Simulation summary

We ran PBEsol+SOC on La6Sn3O2 (I4/mmm) and found that its Drude plasma energy is 2.1 eV, its square root of the mean-square Fermi velocity is 0.31 ×10⁶ m/s, its DOS at EF summed over both spin channels is 0.49 per eV per atom, its total e–ph coupling constant is 0.30, its electron–phonon transport coupling constant λtr is 0.29 and its phonon energy at 50% of the integrated transport EPC strength λtr is 12 meV.
When Y5SiS4 (I4/m) is calculated with r2SCAN, the Drude plasma energy is 5.0 eV, the square root of the mean-square Fermi velocity is 0.79 ×10⁶ m/s, the DOS at EF summed over both spin channels is 0.33 per eV per atom, the total e–ph coupling constant is 0.35, the electron–phonon transport coupling constant λtr is 0.44 and the phonon energy at 50% of the integrated transport EPC strength λtr is 17 meV.
We ran r2SCAN on the Sc-Ni-Sn compound Sc2Ni2Sn (P4/mbm) and found that its ħω_p,a is 3.1 eV and its plasma energy along the c axis is 6.1 eV.
We ran r2SCAN on Heusler Ni2TiGa (Fm-3m) and found that its Drude plasma energy is 4.0 eV, its square root of the mean-square Fermi velocity is 0.30 ×10⁶ m/s, its Allen–Dynes logarithmically averaged phonon energy is 11 meV, its λ-weighted rms phonon frequency √⟨ω²⟩ is 15 meV, its λ⟨(ħω)²⟩ is 180 meV² and its energy below which phonons contribute 50% of the EPC constant λ is 12 meV.
When NdRuSi2 (neodymium ruthenium silicide) (P21/m) is calculated with r2SCAN, the Drude plasma energy is 3.7 eV, the square root of the mean-square Fermi velocity is 0.48 ×10⁶ m/s, the DOS at EF summed over both spin channels is 0.42 per eV per atom, the total e–ph coupling constant is 0.48, the electron–phonon transport coupling constant λtr is 0.46 and the phonon energy at 50% of the integrated transport EPC strength λtr is 17 meV.
We ran r2SCAN on the La-Rh-Ga compound LaRh2Ga2 (P4/nmm) and found that its Drude plasma energy is 3.8 eV, its square root of the mean-square Fermi velocity is 0.48 ×10⁶ m/s, its DOS at EF summed over both spin channels is 0.46 per eV per atom, its total e–ph coupling constant is 0.90, its electron–phonon transport coupling constant λtr is 0.93 and its phonon energy at 50% of the integrated transport EPC strength λtr is 5.4 meV. Experiment gives LaRh2Ga2 (P4/nmm) an electron–phonon coupling constant of 0.641 (polycrystal, by McMillan's formula, McMillan formula).
We ran r2SCAN on Cu3Au-type Pt3Mg and found that its Drude plasma energy is 6.7 eV, its square root of the mean-square Fermi velocity is 0.52 ×10⁶ m/s, its Allen–Dynes logarithmically averaged phonon energy is 13 meV, its λ-weighted rms phonon frequency √⟨ω²⟩ is 14 meV, its λ⟨(ħω)²⟩ is 100 meV² and its energy below which phonons contribute 50% of the EPC constant λ is 13 meV.
When the Ca-Y-Pt compound CaYPt2 (P4/mmm) is calculated with r2SCAN, the Drude plasma energy is 6.1 eV, the square root of the mean-square Fermi velocity is 0.87 ×10⁶ m/s, the DOS at EF summed over both spin channels is 0.40 per eV per atom, the total e–ph coupling constant is 0.21, the electron–phonon transport coupling constant λtr is 0.23 and the phonon energy at 50% of the integrated transport EPC strength λtr is 7.7 meV.